α-quartz SiO2 in P3221, (0001) surface, 9.1 Å film by HSE06@PBE → calculated bandgap 5.6 eV; vs experiment: bulk SiO2 (quartz, P3121): band gap 9.0 eV (approximate)
Tl3AlGa2Se5Te in Cm by r²SCAN+D3(BJ) → ρ 6.291 g/cc, nearest-neighbor distance averaged over all atoms 2.508 angstrom, unit-cell parameter a 20.29 angstrom, lattice parameter b 3.959 angstrom, c-axis lattice parameter 9.570 angstrom, interaxial angle β in the conventional cell 116.6 deg
HfSnS3Se in Cm, two-dimensional (2D) nanosheet, 1 layer by vdW-DF-cx (remark: doubtful) → CBM depth below vacuum 6.2 eV
BaSnS2 in P2_1/c, (010)-oriented surface, 18.0 Å film by PET-OMAD-S+D3(BJ) (machine-learned potential) → specific surface energy 0.4 J m-2
BiS2 in C2/m, (001)-oriented surface, 22.0 Å film by r2SCAN → ionization energy 5.3 eV
TiSi in Cmmm, (100)-oriented surface, 3.6 Å film by r2SCAN → specific surface energy 1.7 J m-2
TiZrO4 in P21 by PBE → formation enthalpy -3.2 eV per atom; vs experiment: TiZrO4 (alloy, Pbcn): formation enthalpy -2024 kJ/mol (298.15 K, oxide-melt solution calorimetry)
ZrO2 in P42/nmc, (100) surface, 7.2 Å film by PBEsol → CBM depth below vacuum 2.5 eV; vs experiment: ZrO2 (phase not stated): electron affinity 2.5 eV
MgZnSSe in P3m1, (11-20)-oriented surface, 4.1 Å film by PET-MAD-S 1.6 (machine-learned potential) → specific surface energy 0.5 J m-2
Hf2SSeTe2 in Pm by PBE+D3(BJ) → average DOS within approximately ±0.2 eV of the Fermi level 0.197 states/eV per atom
cubic BaSnO3 in Pm-3m, vanadium substitutional on tin, 25% V by SCAN → cell spin magnetic moment 1 Bohr magnetons, largest atomic spin magnetic moment 1.033 Bohr magnetons
cuprite-type Ag2O in Pn-3m, (111)-oriented surface, 8.0 Å film by vdW-DF-C09 → CBM depth below vacuum 4.4 eV
wurtzite CdTe in P6_3mc, (10-10)-oriented surface, 4.0 Å film by HSE06@PBE → calculated bandgap 2.4 eV; vs experiment: CdTe (P63mc): band gap 1.47 eV (film, UV-Vis absorption)
In3As2Sb in Imm2, (100)-oriented surface, 4.5 Å film by PET-OMAD-S (machine-learned potential) → specific surface energy 0.4 J m-2
GeSi5N8 in I-4, Bi_Si (site 2 of 2), 1 in 20 by LDA → cell spin magnetic moment 1 Bohr magnetons, largest atomic spin magnetic moment 0.134 Bohr magnetons
epsilon-InSe in P-6m2 by HSE06@PBE → calculated Eg (direct) 0.930 eV; vs experiment: band gap 1.31 eV (4 K, near-band-edge photoluminescence peak)
Mo2ZrTi2N5 in C2/m by RPBE (remark: doubtful: it includes the strain energy of another functional's geometry) → formation enthalpy -0.9 eV per atom
Bi4Sb2Se3Te6 in Cm by PBE+D3(BJ) → unit-cell parameter a 22.19 angstrom, lattice parameter b 4.264 angstrom, c-axis lattice parameter 10.17 angstrom, ρ 7.403 g/cc, nearest-neighbor distance averaged over all atoms 2.995 angstrom, interaxial angle β in the conventional cell 103.9 deg
Sr2OS in R-3m, (11-20)-oriented surface, 7.8 Å film by PBE → ionization energy 4.2 eV
Na2HCl in R-3m, Te_Cl, under -0.8% of biaxial strain in the (0001) plane ({111} on the underlying cubic axes), 1 in 7 by PBEsol → cell spin magnetic moment 0.999 Bohr magnetons, largest atomic spin magnetic moment 0.404 Bohr magnetons
SnGe3Si4C8 in R3m by PBEsol → harmonic mean of the directional hole effective masses 0.458 m₀, SnSiC2–GeSiC2 mixing energy (R3m endmembers as reference) 15.47 meV/atom
Ba3CdF8 in Pm by PW91 → calculated maximum gap around the Fermi energy 4.785 eV, calculated occupied-unoccupied gap 4.785 eV
CoNiB2 in C2/m, (100)-oriented surface, 3.6 Å film by PW91 → average DOS within approximately ±0.2 eV of the Fermi level 0.603 states/eV per atom
RuIrCo3 in I4mm by PBEsol → unit-cell parameter a 2.611 angstrom, c-axis lattice parameter 17.28 angstrom, ρ 13.25 g/cc, nearest-neighbor distance averaged over all atoms 2.484 angstrom, minimum distance between any two atoms 2.426 angstrom